First-principles data

monoclinic HfO2, +1% biaxial strain in the (001) plane by GGA-PBEsol -> hole effective mass mh* harmonically averaged over directions 2.250 m0
anatase-type ZrO2, +3% biaxial strain in the (001) plane by GGA-PBEsol -> theoretical Eg 3.53 eV [lab value: unstrained ZrO2 (phase not stated): band gap 5.6 eV (nominal reported gap)]
TiSiC2 (P3m1, trigonal), on the lattice of ZrSiC2 by revTPSS (remark: doubtful) -> effective mass of electrons 1.20 m0
ZnNi2Si (Fm-3m, cubic), on the lattice of Ni2ZnGe by PET-OMat-S (machine-learned potential) -> bulk modulus B0 124 GPa
Cu3TeS3Cl (R3m, rhombohedral), +0.5% biaxial strain in the (11-20) plane by LDA -> theoretical Eg 0.50 eV
LiAlCl4 (P-42c) by GGA-PBE -> ΔEf -1.74 eV per atom
TiZr3Hf2N6 (P3m1, trigonal) by r2SCAN+rVV10 -> theoretical Eg 0.00 eV
AlAs (P63/mmc, hexagonal) by rev-vdW-DF2 (remark: without LO-TO splitting) -> highest optical phonon frequency at Γ 425 cm-1 [lab value: AlAs (zinc blende, F-43m): highest zone-centre phonon 363 cm⁻¹ (Raman)]
Ta2NbN3 (P-6), +1% biaxial strain in the (10-10) plane by GGA-PBEsol -> length of lattice vector c 2.925 Å, ρ_calc 12.07 g/cm³, mean nearest-neighbour distance 2.078 Å, minimum first-shell distance around N 2.031 Å, maximum distance from N to its first-shell neighbors 2.183 Å, out-of-plane strain normal to (10-10) -0.715 %
AuCr2GaO4 (C2/m), +2% biaxial strain in the (001) plane, other dimensions held by SevenNet-0 (machine-learned potential) (remark: not the ground state) -> strain energy per atom 8.493 meV per atom, average in-plane stress (tensile positive) 5.340 GPa
ZrHf3S5Se3 (Cm, monoclinic), -0.5% biaxial strain in the (100) plane by r2SCAN+D3(BJ) -> atomic volume 23.4 Å3/atom
Mn3Cr3O8 (P-1, triclinic) by PBE+U -> ΔEf -2.25 eV per atom
A-site-ordered spinel Cr4GaCuS8, +2% uniaxial strain along [111], other dimensions held by GGA-PBE -> theoretical Eg 0.00 eV
rock-salt HfC (Fm-3m, cubic), +2% biaxial strain in the (001) plane, other dimensions held by GGA-PBEsol -> lowest optical-branch frequency at the BZ center (negative for an imaginary mode) 393.5 cm-1
Ni3PtFe4 (P4/mmm, tetragonal) by EAM (force field) -> elastic stiffness c44 96.81 GPa, Poisson's ratio (Hill) 0.358, aggregate compressional wave velocity VP 4.506 km/s, aggregate shear-wave velocity VS 2.118 km/s, Debye temperature from elastic constants 314.5 K
Al2SeS, sheet by HSEsol -> theoretical direct gap Eg,dir 2.820 eV
Cu4AgCo (R-3m, rhombohedral) by GGA-PBEsol -> unit-cell parameter a 3.686 Å, length of lattice vector c 22.27 Å, ρ_calc 8.001 g/cm³, mean nearest-neighbour distance 2.374 Å
zinc-blende SiGe, +2% uniaxial strain along [111] by LDA (remark: doubtful: the k-points may have missed a band edge, or a crossing of bands) -> effective mass of electrons 0.27 m0
Ge5Si (Imm2, orthorhombic), +1% biaxial strain in the (001) plane by GFN1-xTB (tight binding) (remark: without LO-TO splitting) -> highest optical phonon frequency at Γ 305 cm-1
Al2In3As4Sb (Cm, monoclinic) by PET-OMAD-S (machine-learned potential) -> bulk modulus B0 55 GPa
C11b Ni2Ta, +0.75% biaxial strain in the (100) plane by MACE-MPA-0 (machine-learned potential) -> strain energy per atom 1.170 meV per atom, average in-plane stress (tensile positive) 1.848 GPa
Te (Pmma, orthorhombic) by r²SCAN -> ρ_calc 6.467 g/cm³, mean nearest-neighbour distance 3.071 Å, unit-cell parameter a 9.110 Å, b 3.175 Å, length of lattice vector c 4.531 Å, shortest distance between tellurium and a neighbouring atom 3.071 Å [lab value: Te (hexagonal (trigonal symmetry), P3121): density 6.24 g/cm³ (298 K)]
CdPtF6 (R-3), on the lattice of ZnPtF6 by GGA-PBE -> theoretical direct gap Eg,dir 2.302 eV
Y4As2Te3 (P-6m2, hexagonal) by GGA-PBE -> atomic volume 31.8 Å3/atom